Calculated properties

Li₂AuSn (#216) | GGA-PBEsol | mean atomic volume: 16.7 A^3/atom [experimental value: volume 16.68 Å³/atom (diffraction)]
WC-type ZrTe, +1.2% strain applied along the [0001] axis | r²SCAN | mean atomic volume: 24.3 A^3/atom [experimental value: unstrained ZrTe (P-6m2): volume 23.68 Å³/atom (diffraction)]
AuZn₂ (#225) | PET-OMat-S (machine-learned potential) | mean atomic volume: 19.1 A^3/atom
hcp Li (P63/mmc) | PET-OMAD-S (machine-learned potential) | mean atomic volume: 20.3 A^3/atom [experimental value: volume 21.34 Å³/atom (78 K, diffraction)]
RbYS₂ (#166), +0.8% (0001) biaxial strain | SevenNet-l3i5 (machine-learned potential) | mean atomic volume: 28.1 A^3/atom [experimental value: unstrained RbYS2 (R-3m): volume 26.95 Å³/atom (302 K, diffraction)]
ZnAl₂Se₄ (#227) | LDA | mean atomic volume: 20.6 A^3/atom [experimental value: ZnAl2Se4 (I-4): volume 23.58 Å³/atom (diffraction)]
GaBP2 (P3m1), +3.6% biaxial strain in the (0001) plane | LDA | mean atomic volume: 16.5 A^3/atom
B2 RhY | revPBE | mean atomic volume: 20.6 A^3/atom [experimental value: volume 19.77 Å³/atom (diffraction)]